Computed values

Calculations on K₂PdH₆ (Fm3̄m) with hybrid DFT (HSE06) yield a calculated VBM–CBM gap of 4.5 eV. With hybrid DFT (HSE06), we obtain for C₁₀H₁₄FeN₄O₁₂ (P1̄) a magnetization M of 0.1 μB per atom. Experimentally, unstrained Sc2O3 (Ia-3) has a volume of 11.92 Å³/atom (diffraction). With rigid-ion Morse (force field), we obtain for Sc₂O₃ (scandium oxide) (Pbca) ((100) biaxial strain, ε = +1.2%) a volume per atom of 12 Å³/atom. Calculations on Hg₂CdTe₃ (P3̄m1) with DFT (PBEsol) yield a volume per atom of 27 Å³/atom. Calculations on HfWO₄ (P4/nmm) with DFT (LDA) yield a D(E) averaged from about 0.4 eV below to about 0.4 eV above EF of 0.700 states/eV per atom. Calculations on C₉H₉NO₂ (P1̄) ((001) biaxial strain, ε = -1.2%) with HSE06+D3 yield a distance from N to its farthest first-shell neighbor of 1.024 Å and a perpendicular strain ε⊥ along the (001) normal of 1.676 %. Calculations on InGa6As5Sb2 (Imm2) with PET-MAD-S 1.6 (machine-learned potential) yield a formation energy from the elements of -0.4 eV per atom. Calculations on CaAg₆Ge₂ (P4/mmm) ((001) biaxial strain, ε = -1%) with PET-OMat-S (machine-learned potential) yield a volume per atom of 20 Å³/atom. With GLLB-SC, we obtain for ZrSi₅N₈ (F4̄3m) an effective mass of electrons of 0.55 m₀. Calculations on Tl₂AsBi (I4̄2d) ((110) biaxial strain, ε = +2.4%) with SG4 yield a D(E) averaged from about 0.2 eV below to about 0.2 eV above EF of 0.196 states/eV per atom. With DFT (PBEsol), we obtain for FeTi₂Si₂ (P4/mbm) a D(E) averaged from about 0.2 eV below to about 0.2 eV above EF of 0.605 states/eV per atom, a spin polarization near EF of -9.80 % and a largest local magnetic moment (spin contribution) of 0.908 μ_B. Calculations on Ca₄H₆BrCl (C2/m) (uniaxial [010] strain of +1.5%) with DFT (r2SCAN) yield a hole effective mass mh* harmonically averaged over directions of 0.273 m₀, a strain energy of 0.621 meV/atom and a uniaxial stress (tension positive) of 1.026 GPa.